formula	symmetry	case	functional	calculated electronic band gap [eV]	lab value
(001)-oriented NaSO$_{2}$ surface	P2/c, monoclinic	11.5 Å slab	LDA	0.00	-
LaNbO$_{4}$ (lanthanum orthoniobate)	P2/c, monoclinic	(010)-oriented surface, 11.3 Å slab	HSE06	5.17	bulk LaNbO4 (monoclinic fergusonite, C2/c): band gap = 4.35 eV (powder, UV-vis diffuse reflectance)